Calculated properties

Calculations on Cr5Ga (space group P-3m1) with r2SCAN meta-GGA yield a shear modulus of 112 GPa and a Young's modulus of 250 GPa.
Calculations on argutite (GeO₂) (without spin polarization) with r2SCAN meta-GGA yield a calculated band gap of 2.36 eV. When GeO2 (rutile, P42/mnm) is measured, the band gap is 4.68 eV (10 K, optical absorption).
With Boltzmann equation in PET-MAD, on a structure that the potential relaxed and DFT didn't, we obtain for Ti3NiC (space group Cmcm) (temperature: 300) (remark: without scattering by electrons; metallic, and in good metals electrons carry most of the heat; the lattice part leaves out scattering by electrons, so may be too high) an average phonon thermal conductivity at 300 K from Boltzmann transport with an ML potential of 12.50 W/(m K), a lattice thermal conductivity (LTC) along the highest-LTC direction, MLFF-based BTE, 300 K of 15.83 W/(m K), a lattice contribution to the thermal conductivity at 300 K, minimized over direction (Boltzmann equation, ML interatomic potential) of 8.52 W/(m K), an anisotropy factor κ_lat(max)/κ_lat(min) at T = 300 K from the BTE with MLIP force constants of 1.86, an orientation-averaged phonon thermal conductivity at 300 K excluding phonon-isotope scattering (BTE with MLIP force constants) of 13.42 W/(m K) and a BTE-calculated a-axis lattice thermal conductivity κ_L at T = 300 K using a machine learning potential (MLP) of 15.83 W/(m K).
Calculations on BiHf₂ (space group I4/mmm) with r2SCAN+D4 yield a density of 13.40 g/cm³, an energy above the convex hull of competing phases of 77 meV/atom and a DOS(E_F) of 0.82 per eV per atom.